Computed values

BSiPN4 (R3) (+4.5% biaxial strain in the (10-10) plane) was studied in DFT-PBEsol, where its E_strained − E_unstrained equals 64.26 meV/atom and its mean biaxial stress (tension positive) equals 18.34 GPa.
Al4BSb5 (R3m) was studied in DFT-r2SCAN, where its crystallographic density Dx equals 4.426 g/cm³, its mean nearest-neighbour (NN) spacing equals 2.555 Å, its length of lattice vector a equals 4.246 Å, its cell length c equals 52.44 Å and its average distance from the Sb site to its first coordination shell equals 2.605 Å.
ordered PdGe0.5Si0.5 (P4mm) was studied in WC, where its atomic volume equals 14.8 Å³ per atom.
Cu9Sn2Rh (Immm) was studied in DFT-r2SCAN, where its mean separation ⟨d⟩ between rhodium and its 12 closest neighbors equals 2.608 Å.
Within DFT-r2SCAN, zinc telluride (P42/mnm) is found to have an atomic volume of 30.1 Å³ per atom. When ZnTe (F-43m) is measured, the volume is 28.08 Å³/atom (diffraction).
Within SevenNet-l3i5 (machine-learned potential), Cd4MgS5 (I-4m2) is found to have an elastic tensor component C44 of 22.26 GPa, a νH of 0.365, a polycrystalline longitudinal elastic wave velocity vl of 4.202 km/s, a transverse wave speed cT in a polycrystalline solid of 1.939 km/s and a Debye temperature from elastic constants of 220.8 K.
Within DFT-HSE06, BaMg2O3 (Immm) is found to have a calculated minimum direct band gap of 4.942 eV.
Within HSEsol, Ga3NPSb (P3m1) (at 8 GPa) is found to have a calculated band gap Eg of 0.00 eV.
Within DFT-HSE06, Rb2ZrBr5I (I4mm) is found to have an atomic volume of 38.0 Å³ per atom.
Sn4SSeTe2 (Pm) was studied in HLE17, where its CBM effective mass equals 0.36 m0.
Within DFT-PBEsol, BeCaSnSiP4 (I-4) is found to have a G_VRH of 6.24 GPa, a modulus of elasticity (Hill average) of 18.15 GPa, an elastic tensor component C11 of 76.40 GPa, an elastic tensor component C12 of 55.99 GPa and an elastic tensor component C13 of 59.60 GPa.
BaIn2O4 (Fd-3m) was studied in DFT-PBEsol, where its νH equals 0.404, its polycrystalline longitudinal elastic wave velocity vl equals 4.833 km/s, its transverse wave speed cT in a polycrystalline solid equals 1.942 km/s and its Debye temperature from elastic constants equals 260.1 K.
Within DFT-PBEsol, Ta3GaC2 (P63/mmc) is found to have an elastic tensor component C33 of 388.5 GPa, an elastic tensor component C44 of 175.1 GPa, a νH of 0.233, a polycrystalline longitudinal elastic wave velocity vl of 5.785 km/s, a transverse wave speed cT in a polycrystalline solid of 3.413 km/s and a Debye temperature from elastic constants of 479.6 K.
Within HISS, CrB-type zirconium monosilicide (+3% biaxial (010) strain at constant perpendicular cell length) (remark: doubtful) is found to have a Fermi-surface average of vF of 4.803 10⁵ m/s.
palladium silicide (I4/mmm) was studied in DFT-PBEsol, where its B0 equals 189 GPa.
Within DFT-HSE06, ordered Mo0.5W1.5O3 (R3) is found to have a formation enthalpy of -1.53 eV/atom.
RuIr3O8 (R-3) was studied in DFT-r2SCAN, where its crystallographic density Dx equals 11.58 g/cm³, its mean nearest-neighbour (NN) spacing equals 1.989 Å, its length of lattice vector a equals 6.890 Å, its cell length c equals 8.428 Å and its average of the 6 shortest interatomic distances from the Ru site equals 1.987 Å.
Within DFT-HSE06, SrCF (C2/m) is found to have a calculated minimum direct band gap of 5.217 eV.
Ba2AuCu (Amm2) was studied in DFT-PBEsol, where its minimum optical phonon frequency ω_min at the Γ point (imaginary modes negative) equals 62.06 1/cm, its electron-phonon coupling strength λ equals 0.382 and its mean free path le of conduction electrons at 300 K equals 5.880 nm.
La3CuGe3 (Imm2) (-1% biaxial strain in the (001) plane) was studied in MACE-MPA-0 (machine-learned potential), where its E_strained − E_unstrained equals 1.857 meV/atom and its mean biaxial stress (tension positive) equals -1.209 GPa.
Within r²SCAN+SOC, RhAl3S6 (R-3) (+1.6% uniaxial strain along [0001], other dimensions held) is found to have an E_strained − E_unstrained of 1.874 meV/atom and a tension-positive uniaxial stress of 2.134 GPa.
Within PET-OMat-S (machine-learned potential), CaSc2Pt3 (P4/mmm) is found to have an atomic volume of 19.3 Å³ per atom.
HgMg3Te3Se (R3m) was studied in LAK, where its CBM effective mass equals 0.17 m0.
Ta2P3 (P-6m2) was studied in vdW-DF, where its calculated band gap Eg equals 0.00 eV.
Within DFT-PBEsol, LaNiAl (P-62m) is found to have an intrinsic resistivity at 300 K of 69.7 μΩ-cm.
Within BEEF-vdW, W4AlC2As (P-6m2) is found to have a formation enthalpy of 0.14 eV/atom.
Within DFT-r2SCAN, Cd2BeZnS2Se2 (Pm) is found to have a formation enthalpy of -0.85 eV/atom.
Within optPBE-vdW, TiTeSe2S2 (P-1) (+3.6% biaxial (100) strain at constant perpendicular cell length) is found to have an E_strained − E_unstrained of 13.78 meV/atom and a mean biaxial stress (tension positive) of 2.388 GPa.
Within GAM, CuAgB2Se4 (P-1) is found to have an atomic volume of 22.6 Å³ per atom.
ordered Cs0.5Rb0.5I (P-6m2) was studied in DFT-PBEsol, where its atomic volume equals 51.8 Å³ per atom.
Within DFT-HSE06, PbSi4C (Imm2) is found to have a formation enthalpy of 0.55 eV/atom.
NaTlFe2O4 (C2) was studied in PBEsol+SOC, where its net spin moment equals 0.00 μB/atom.